Calculations on Tb3Fe5O12 garnet with DFT (PBEsol) yield a formation energy from the elements of -2.21 eV per atom. As measured, Be4B (P4/nmm) has a = 3.38, c = 7.06 Å (295 K). With DFT (PBEsol), we obtain for tetragonal Be4B (tetraberyllium boride) (P4/nmm) a unit-cell parameter a of 3.337 Å and a c of 6.978 Å. Calculations on orthorhombic TbFeO3 (terbium orthoferrite) (Pnma) with HSE06 hybrid DFT (remark: in its own antiferromagnetic order; 4f moments left out) yield a total magnetic moment per atom of 0.00 μ_B/atom. When CaSiN2 (Pbca) is measured, a = 5.123, b = 10.207, c = 14.823 Å (150 K, X-ray diffraction, on the paper's own axes). With RPBE, we obtain for orthorhombic CaSiN2 (calcium silicon nitride) (Pbca) a unit-cell parameter a of 5.218 Å, a unit-cell edge length b of 10.383 Å and a c of 14.940 Å. Calculations on scheelite hafnium germanate with RPBE yield a modulus of elasticity in shear (isotropic) of 81.5 GPa, an orientation-averaged Young's modulus of 214 GPa, a Poisson's ratio (polycrystalline average) of 0.315, an elastic stiffness coefficient c11 of 377 GPa, an elastic stiffness coefficient c12 of 153 GPa and an elastic stiffness coefficient c13 of 115 GPa. Measurements on CdMoTeO6 (P-421m) find a band gap of 3.59 eV (tetragonal). Calculations on tetragonal CdMoTeO6 (cadmium telluromolybdate) (P-421m) (after r2SCAN+rVV10 structural relaxation) with G0W0 and the Bethe-Salpeter equation, for the lowest exciton, which may be dark or indirect yield a theoretical opt. band gap of 4.20 eV. Experiment gives Zr (P63/mmc) a C33 of 164.8 GPa (hcp, single crystal, 298 K), a C44 of 33 GPa (hexagonal, single crystal) and a C66 of 35.3 GPa (α, single crystal, 298 K). Calculations on α-zirconium with r2SCAN meta-GGA yield an elastic stiffness coefficient c33 of 168 GPa, an elastic stiffness coefficient c44 of 33.5 GPa and an elastic stiffness coefficient c66 of 44.2 GPa. Experiment gives ZnCo2O4 (Fd-3m) a = 8.06 Å (spinel). With AM05, we obtain for ZnCo2O4 (Fd-3m) a unit-cell parameter a of 8.045 Å. Measurements on HoN (Fm-3m) find a = 4.875 Å (NaCl type). Calculations on rock-salt holmium nitride with vdW-DF3-opt2 yield a unit-cell parameter a of 4.842 Å. Calculations on SmCrO3 (Pnma) with PBE+U (remark: 4f levels left out) yield a theoretical band gap Eg of 2.70 eV. Calculations on CdSc2S4 thiospinel with revPBE yield a formation energy from the elements of -1.53 eV per atom. Experiment gives Mn5Si3 (P63/mcm) a = 6.912, c = 4.812 Å. Calculations on hexagonal Mn5Si3 (P63/mcm) with MS2 yield a unit-cell parameter a of 6.795 Å and a c of 4.692 Å. Measurements on EuIn2As2 (P63/mmc) find a volume of 27.42 Å³/atom (90 K, diffraction). With B3LYP, we obtain for hexagonal EuIn2As2 (P63/mmc) a cell volume per atom of 29.6 Å^3/atom. Calculations on monoclinic K2SiO3 (potassium metasilicate) (P21/c) with LAK yield a unit-cell parameter a of 6.254 Å, a unit-cell edge length b of 12.693 Å, a c of 15.733 Å and a β angle of 107.43 degrees. With r²SCAN+rVV10, we obtain for orthorhombic K2CrO4 (potassium chromate) (Pnma) (remark: without LO-TO splitting) an ω_max(Γ) of 983 cm-1. With r²SCAN+rVV10, we obtain for KGaSnSe4 (I222) an energy of cohesion of 3.43 eV per atom. As measured, LiAl (Fd-3m) has a formation enthalpy of -0.282 eV/atom (298 K). Calculations on β-lithium aluminide with vdW-DF2 yield a formation energy from the elements of -0.26 eV per atom. Experiment gives ZrS3 (P21/m) a smallest direct gap of 2.57 eV (ZrSe3 type, single crystal, E perpendicular to b, optical absorption). Calculations on monoclinic ZrS3 (zirconium trisulfide) (P21/m) with HSE06+D3 yield a theoretical minimum direct band gap of 2.01 eV. In the lab, Fe2O3 (R-3c) shows a = 5.033, c = 13.749 Å (rhombohedral). Calculations on hematite (ferric oxide) with vdW-DF2 yield a unit-cell parameter a of 5.106 Å and a c of 14.126 Å. With RPBE, we obtain for Nb4AlC3 MAX phase an incompressibility of 208 GPa. Experimentally, ZrCl2 (R3m) has a = 3.38 Å (3-layer polytype). Calculations on 3R-zirconium dichloride with r²SCAN+D3 yield a unit-cell parameter a of 3.389 Å and a c of 19.378 Å. Experiment gives NbI5 (P-1) a volume of 37.95 Å³/atom (diffraction). With SCAN, we obtain for triclinic NbI5 (niobium pentaiodide) (P-1) a cell volume per atom of 40.9 Å^3/atom. In the lab, PtCu3 (Pm-3m) shows a = 3.717 Å (cubic). With HSE06 hybrid DFT, we obtain for PtCu3 (Pm-3m) a unit-cell parameter a of 3.713 Å. Measurements on BaCrO4 (Pnma) find a band gap of 2.63 eV (powder, UV-visible diffuse reflectance). Calculations on orthorhombic BaCrO4 (barium chromate) (Pnma) with r²SCAN+D3 yield a theoretical minimum direct band gap of 3.26 eV.